{"formula": "FeLa2LiO6", "sg": "R-3", "case": "neutral iron antisite on the lanthanum site, calculated in a cell of 40 atoms", "xc": "HSE06", "remark": "not the ground state", "computed widest gap in the density of states around EF [eV]": 2.511, "computed electronic gap between occupied and empty levels [eV]": 2.511, "total spin magnetic moment of the cell [Bohr magnetons]": 17, "largest atomic spin magnetic moment [Bohr magnetons]": 4.175}
{"formula": "Hf2SrBa2O7", "sg": "I4/mmm", "case": "neutral missing hafnium atom, pure-element reservoirs, 24-atom supercell", "xc": "PBEsol", "formation energy [eV]": 16.47}
{"formula": "Ni5Pd", "sg": "P-3m1", "case": "(10-10) face, t_film = 11.0 Å", "xc": "HSE06", "remark": "doubtful: it includes the strain energy of another functional's geometry", "surface energy γ [J/m²]": 1.60}
{"formula": "kappa-Co3AlC", "sg": "Pm-3m", "xc": "PBEsol+DMFT", "maximum long-time d-shell magnetic moment in the paramagnetic phase [Bohr magnetons]": 0.227, "max. instantaneous d moment [Bohr magnetons]": 1.419}
{"formula": "Sr6TiO8", "sg": "Fm-3m", "case": "Ba substituting for Sr, 1 in 12", "xc": "GW (G0W0@PBEsol)", "computed widest gap in the density of states around EF [eV]": 4.194, "computed electronic gap between occupied and empty levels [eV]": 4.194}
{"formula": "MnSi2", "sg": "I4/mmm", "case": "(001) face, t_film = 7.3 Å", "xc": "LDA (VWN)", "net magnetization [Bohr magnetons per atom]": 0.00}
{"formula": "VNb4Ge3", "sg": "I4/mcm", "case": "(101) face, t_film = 11.2 Å", "xc": "HSE12s", "work function Φ [eV]": 4.12}
{"formula": "scheelite VLuO4", "case": "(101) face, t_film = 4.5 Å", "xc": "WC", "remark": "doubtful: it includes the strain energy of another functional's geometry", "surface energy γ [J/m²]": 0.84}
{"formula": "ThNCl", "sg": "P4/nmm", "case": "(100) surface, 12.1 Å film", "xc": "HSE06", "computed energy gap [eV]": 3.71, "lab value": "bulk ThNCl (P4/nmm): band gap = 3.79 eV (UV-vis diffuse reflectance)"}
{"formula": "In2AuNiPd", "sg": "P3m1", "xc": "MACE-MPA-0 (machine-learned potential)", "formation energy per atom [eV atom⁻¹]": -0.29}
{"formula": "PuOF", "sg": "P4/nmm", "case": "(100) surface, 3.9 Å film", "xc": "SevenNet-0 (machine-learned potential)", "surface energy γ [J/m²]": 0.61}
{"formula": "AlCuLu", "sg": "P-62m", "xc": "PBEsol", "mean atomic volume [Å³ per atom]": 17.5}
{"formula": "Co3ZrSc2", "sg": "P4/mmm", "case": "(101) face, t_film = 11.8 Å", "xc": "r²SCAN", "mean NN distance [Å]": 2.644, "slab thickness d between the centres of the outermost atoms [Å]": 10.78, "shortest interatomic distance [Å]": 2.531}
{"formula": "SnAt2", "sg": "P63mc", "case": "2D slab, 1-layer-thick film", "xc": "N12-SX", "E_vac − E_VBM [eV]": 5.58}
{"formula": "ScY2La3O9", "sg": "Cm", "case": "lutetium atom occupying an yttrium lattice site (site 2 of 2), substituted fraction x = 1/4", "xc": "PBEsol", "lattice parameter a [Å]": 19.27, "lattice constant b [Å]": 3.794, "cell parameter along the c axis [Å]": 5.917, "average nearest-neighbor distance at the 7-coordinate dopant site [Å]": 2.323, "change in average atomic volume [%]": -0.415}
{"formula": "CoVO4", "sg": "C2/m", "case": "(100) surface, 16.6 Å film", "xc": "r2SCAN+rVV10", "E_vac − E_VBM [eV]": 8.24}
{"formula": "Au2CoLa5", "sg": "Pbam", "case": "(100) face, t_film = 13.5 Å", "xc": "HSE06", "computed energy gap [eV]": 0.00}
{"formula": "Rh7CoW", "sg": "Fmm2", "xc": "PBEsol", "average DOS within approximately ±0.4 eV of the Fermi level [states/eV per atom]": 1.119, "spin polarization P close to the Fermi level [%]": -5.24, "largest atomic spin magnetic moment [Bohr magnetons]": 0.814}
{"formula": "GaNbMg14", "sg": "P-6m2", "case": "neutral missing magnesium atom (next to 12 Mg), calculated in a cell of 32 atoms", "xc": "TASK", "remark": "doubtful: the average over energy may be far from the value at the Fermi level itself, and can even change the other way", "average DOS within approximately ±0.4 eV of the Fermi level [states/eV per atom]": 0.368}
{"formula": "CoIr", "sg": "Pnma", "case": "(001) face, t_film = 10.3 Å", "xc": "HISS", "remark": "doubtful: it includes the strain energy of another functional's geometry", "surface energy γ [J/m²]": 1.25}
{"formula": "Al4Ni2Ru3Nb", "sg": "Amm2", "case": "neutral missing aluminum atom (next to 6 Al, 2 Ni and 6 Ru), pure-element reservoirs, 40-atom supercell", "xc": "PET-OMAD-S (machine-learned potential)", "formation energy [eV]": 3.50}
{"formula": "Nb2ZrBaO8", "sg": "P-3m1", "xc": "r2SCAN+D3(BJ)-ATM", "hole effective mass mh* harmonically averaged over directions [m₀]": 2.941}
{"formula": "Mg2TeCl2", "sg": "C2/m", "xc": "r2SCAN+D3(BJ)", "lattice parameter a [Å]": 6.773, "lattice constant b [Å]": 3.912, "cell parameter along the c axis [Å]": 8.992, "D_calc [g/cm³]": 3.445, "mean NN distance [Å]": 2.637, "average distance from Te to its 6 nearest neighbors [Å]": 2.882}
{"formula": "ZnPtSr", "sg": "Pnma", "case": "cadmium atom occupying a zinc lattice site, Cd doping level: 12.5%", "xc": "PBEsol", "average DOS within approximately ±0.4 eV of the Fermi level [states/eV per atom]": 0.332}